compound & symmetry & case & experiment & functional & remark & result \\
\hline
PtNiAl2 & Pmn21 & Ga substituting for Ni, 25% Ga & - & DFT-LDA & - & mean density of states in a window of roughly ±0.4 eV centred on E$_F$ 0.332 states/eV per atom \\
CsKBrI & No. 25 & neutral Br vacancy, biaxially strained by +1% in the (100) plane (ordered-cell indices), supercell of 32 atoms, chemical potentials of the pure elements & - & PBEsol+D3(BJ) & - & defect formation enthalpy ΔH$_f$ 5.07 eV \\
MnFe2Co2 & Imm2 & Ir substituting for Co (next to 3 Co, 5 Fe and 4 Mn), 1 in 14 & - & DFT (PBEsol) & doubtful & mean density of states in a window of roughly ±0.4 eV centred on E$_F$ 1.461 states/eV per atom; DOS spin polarization near E$_F$ -4.79 %; total magnetic moment per cell 23.75 Bohr magnetons; highest spin moment of any atom 1.970 Bohr magnetons \\
Li$_4$Co$_3$OF$_8$ & No. 8 & Fe substitutional on Co (site 2 of 3), 1 in every 9 substituted & - & r2SCAN+rVV10 & doubtful: it includes the strain energy of another functional's geometry & substitutional energy -0.28 eV \\
HfZr$_3$C$_3$N & No. 160 & - & - & DFT (PBE) & - & mean density of states in a window of roughly ±0.4 eV centred on E$_F$ 0.162 states/eV per atom \\
monoclinic InSe & C2/m & sheet, 4 layers & InSe (layered, R3m): optical gap 1.73 eV (few layers, 3 layers, 8 K, photoluminescence) & HSE06@PBE & - & computed E$_g$ 1.93 eV \\
HfZr$_3$CN$_3$ & No. 160 & neutral Hf-on-Zr antisite defect (site 3 of 3), 32-atom supercell, referenced to the pure elements & - & MACE-MPA-0 (machine-learned potential) & - & defect formation enthalpy ΔH$_f$ -0.18 eV \\
KLiTa$_2$O$_6$ & No. 146 & - & - & r2SCAN meta-GGA & - & lattice parameter along the a axis 5.550 Å; lattice parameter c 13.91 Å \\
In3TeSeS & - & sheet & - & HSE06@PBE & doubtful & conduction band minimum below the vacuum level 4.19 eV \\
Ta$_2$WMoC$_4$ & No. 5 & S substitutional on C (next to 2 Mo, 3 Ta and 1 W), 1 in every 12 substituted & - & DFT (PBEsol) & - & mean density of states in a window of roughly ±0.4 eV centred on E$_F$ 0.432 states/eV per atom \\
Ga4AlAs5 & Cm & neutral As vacancy (site 3 of 5), 30-atom cell & - & DFT-LDA & doubtful & total magnetic moment per cell 0.265 Bohr magnetons; highest spin moment of any atom 0.023 Bohr magnetons \\
ZrTa3C4 & P21/m & (010) surface, 6.4 Å film & - & DFT (PBE) & - & computed E$_g$ 0.00 eV \\
Y$_7$InO$_{12}$ & No. 6 & - & - & DFT (PBEsol) & doubtful: the cell and its end members may not have kept one structure & energy relative to the composition-weighted average of Y$_2$O$_3$ and In$_2$O$_3$ in their P21/m forms 14.71 meV/atom \\
half-Heusler ScPdSb(110) & - & 6.7 Å thick & bulk ScPdSb (F-43m): band gap 0.23 eV & HSE06 hybrid DFT & doubtful: the step to a band edge, which was taken from another method's bands, may not hold here & computed E$_g$ 0.00 eV \\
Rb2Hg7 & P-3m1 & - & - & r2SCAN meta-GGA & - & mean density of states in a window of roughly ±0.4 eV centred on E$_F$ 0.333 states/eV per atom \\
W2Se3S & Cm & sheet, 1 layer & - & PBE+D3(BJ) & doubtful & conduction band minimum below the vacuum level 3.69 eV \\
GaAlAsBi & No. 160 & Zn substitutional on Ga, 1 in every 7 substituted & - & DFT-LDA & - & substitutional energy 0.20 eV \\
SnSiO$_4$(100) & No. 113 & 4.5 Å thick & - & r2SCAN meta-GGA & - & conduction band minimum below the vacuum level 4.91 eV \\
CsCdI$_2$Br & No. 123 & - & - & MACE-MPA-0 (machine-learned potential) & - & volume per atom 41.7 Å³ per atom \\
Sc2GaAlN4 & I-4 & neutral Sc vacancy (site 2 of 2), 32-atom cell & - & DFT (PBEsol) & - & mean radial displacement of the defect's first coordination shell (positive outward) 0.422 Å; maximum displacement of a host atom from its unrelaxed position 0.437 Å \\
NaBi & P4/mmm & (110) surface, 19.2 Å film & - & PET-MAD-S 1.6 (machine-learned potential) & - & γ$_{surf}$ 0.25 J m-2 \\
Rh2O3 & R-3c & - & - & DFT (PBE) & - & volume per atom 10.9 Å³ per atom \\
CaMnSi(100) & No. 129 & 3.9 Å thick & - & DFT (PBE) & - & mean density of states in a window of roughly ±0.2 eV centred on E$_F$ 0.865 states/eV per atom; DOS spin polarization near E$_F$ -13.92 %; highest spin moment of any atom 3.490 Bohr magnetons \\
B$_2$NP & No. 156 & - & - & HSE06@PBE & - & computed direct gap E$_g$,dir 1.803 eV \\
willemite-II Si$_3$N$_4$ & - & neutral interstitial H atom, supercell of 28 atoms & - & r2SCAN meta-GGA & - & maximum displacement of a host atom from its unrelaxed position 0.088 Å \\
In$_2$Ga$_2$AlP$_5$ & No. 160 & - & - & DFT (PBEsol) & - & elastic constant C$_{13}$ 41.07 GPa; elastic constant C$_{33}$ 153.7 GPa; elastic constant C$_{44}$ 35.64 GPa; Poisson's ratio ν$_H$ in the Hill approximation 0.273; Vickers hardness predicted by an empirical model 6.171 GPa; polycrystalline longitudinal sound velocity 5.637 km/s \\
Mo4S4Se3Te & P3m1 & neutral Se vacancy (site 1 of 3), 36-atom cell, from the pure elements & - & PBE+D3(BJ) & - & defect formation enthalpy ΔH$_f$ 2.93 eV \\
HfNbSe$_4$ & No. 10 & - & - & r2SCAN meta-GGA & - & computed E$_g$ 0.00 eV \\
CsICl$_2$(10-10) & No. 166 & 7.2 Å thick & - & HSE06@PBE & - & computed E$_g$ 3.33 eV \\
MnP-type CrP(100) & No. 62 & 10.7 Å thick & - & DFT (PBE) & doubtful & γ$_{surf}$ 2.48 J m-2 \\
GeZrO$_4$(100) & No. 65 & 13.1 Å thick & - & DFT (PBE) & - & conduction band minimum below the vacuum level 6.55 eV \\
Rb$_2$CdHgF$_6$ & No. 225 & - & - & DFT (PBE) & - & Debye temperature Θ$_D$ from the average sound velocity 226.8 K \\